Calculated properties

With rigid-ion Morse (force field), we obtain for trigonal Mg1 O3 Zn2 (space group P3m1) (P3m1 ordering, 17% unlike pairs) a V/N of 11.8 A^3/atom.
With PBEsol, we obtain for γ-TaNO (ε_biax = +0.8% in the (001) plane) a V/N of 13.6 A^3/atom. Experimentally, unstrained TaNO (C2/m) has a volume of 13.51 Å³/atom (diffraction).
With PBE+D3(BJ), we obtain for hexagonal Al1 B5 P6 (space group P-6m2) a V/N of 16.9 A^3/atom.
With PET-OMAD-S (machine-learned potential), we obtain for rhombohedral Li1 O2 V1 (space group R-3m) a V/N of 8.2 A^3/atom.
Calculations on KNaAl2Te4 (space group I422) with PBEsol yield a V/N of 29.6 A^3/atom.
Calculations on cubic Hf1 Mo2 (space group Fd-3m) ([110] axis strained uniaxially by +0.5%) with PBEsol yield a V/N of 17.5 A^3/atom. In experiments on unstrained Hf1 Mo2 (Fd-3m), the volume is 17.93 Å³/atom (diffraction).
With PBEsol, we obtain for BaFCl (space group P4/nmm) (-0.5% biaxial strain in the (100) plane) a V/N of 22.3 A^3/atom. Experimentally, unstrained BaFCl (P4/nmm) has a volume of 23.25 Å³/atom (diffraction).
With r2SCAN, we obtain for monoclinic La1 Lu2 O6 Y1 (space group Pm) ([100] axis strained uniaxially by -2%) a V/N of 13.8 A^3/atom.
With GFN1-xTB (tight binding), we obtain for cubic Ge4 Si1 Sn3 (space group P-43m) (ε_biax = +0.8% in the (001) plane) a V/N of 26.8 A^3/atom.
With PBE+D3(BJ), we obtain for trigonal Li1 Nb1 O2 (space group P3m1) a V/N of 9.7 A^3/atom. Experiment gives Li1 Nb1 O2 (P63/mmc) a volume of 9.66 Å³/atom (diffraction).
With PBE, we obtain for NbTaC2 (space group P4/mmm) a V/N of 11.2 A^3/atom.
Calculations on rhombohedral N4 Nb3 Ta1 (space group R-3m) with r2SCAN yield a V/N of 10.7 A^3/atom.
With rev-vdW-DF2, we obtain for tetragonal Ba1 Br4 Ge1 (space group P4/nmm) a V/N of 31.6 A^3/atom.
With LDA, we obtain for orthorhombic Ge1 O5 W1 (space group Pmma) ([100] axis strained uniaxially by +1%) a V/N of 10.7 A^3/atom.
Calculations on monoclinic Mo1 S3 Se1 W1 (space group Cm) (ε_biax = -0.75% in the (100) plane) with r²SCAN+D3(BJ) yield a V/N of 18.4 A^3/atom.
Calculations on In2TlScBr6 (space group Fm-3m) (at 8 GPa) with CHGNet 0.3.0 (machine-learned potential) yield a V/N of 29.1 A^3/atom.
With PBEsol, we obtain for tetragonal Hf1 O6 Sr2 Zr1 (space group P4/mmm) (under 10 GPa) a V/N of 13.2 A^3/atom.
Calculations on rhombohedral In2 Se1 Te1 (space group R3m) with PET-OMAD-S+D3(BJ) (machine-learned potential) yield a V/N of 29.9 A^3/atom.
Calculations on tetragonal Al2 N5 Sc3 (space group I4/mmm) with vdW-DF2 yield a V/N of 11.1 A^3/atom.
Calculations on cubic In1 Li2 Pd1 (space group F-43m) (under 5 GPa) with PET-OMat-S (machine-learned potential) yield a V/N of 15.3 A^3/atom.
Calculations on chalcopyrite CuGaSe2 with PBE yield a V/N of 22.6 A^3/atom. Experimentally, CuGaSe2 (I-42d) has a volume of 21.76 Å³/atom (293 K, diffraction).
With PBE, we obtain for tetragonal Br1 Cl1 In1 Tl1 (space group P4mm) ([001] axis strained uniaxially by +2%) a V/N of 32.1 A^3/atom.
Calculations on trigonal C1 Ge7 (space group P3m1) with GFN1-xTB (tight binding) yield a V/N of 21.5 A^3/atom.
Calculations on orthorhombic Ag2 O3 (space group Fdd2) ([001] axis strained uniaxially by -1.5%) with PET-MAD-S 1.6 (machine-learned potential) yield a V/N of 12.3 A^3/atom. Measurements on unstrained Ag2 O3 (Fdd2) find a volume of 12.36 Å³/atom (diffraction).
Calculations on NiZr (space group Pm-3m) with r2SCAN yield a V/N of 16.3 A^3/atom. Experimentally, NiZr (Cmcm) has a volume of 16.65 Å³/atom (diffraction).
Calculations on trigonal C1 Nb1 Pb1 Sn1 (space group P3m1) with PBEsol yield a V/N of 20.9 A^3/atom.
With MEAM (force field), we obtain for tetragonal Co2 Fe3 Ni1 (space group P4/mmm) a V/N of 11.6 A^3/atom.
Calculations on tetragonal O6 Pb2 Ti1 Zr1 (space group P4mm) with PBEsol yield a V/N of 13.4 A^3/atom.
Calculations on RuNiSi2 (space group P21) with MACE-MPA-0+D3(BJ) (machine-learned potential) yield a V/N of 11.8 A^3/atom.
Calculations on fluorite-type PtGa2 (space group Fm-3m) with PBE yield a V/N of 18.1 A^3/atom. As measured, it has a volume of 17.21 Å³/atom (diffraction).
Calculations on monoclinic Pb3 S3 Se2 Zn2 (space group Cm) with PBEsol yield a V/N of 26.3 A^3/atom.
Calculations on 4H-SiC (space group P63mc) (-2.4% biaxial strain in the (0001) plane) with PET-OMat-S+D3(BJ) (machine-learned potential) yield a V/N of 9.8 A^3/atom. In experiments on unstrained SiC (R3m), the volume is 10.33 Å³/atom (diffraction).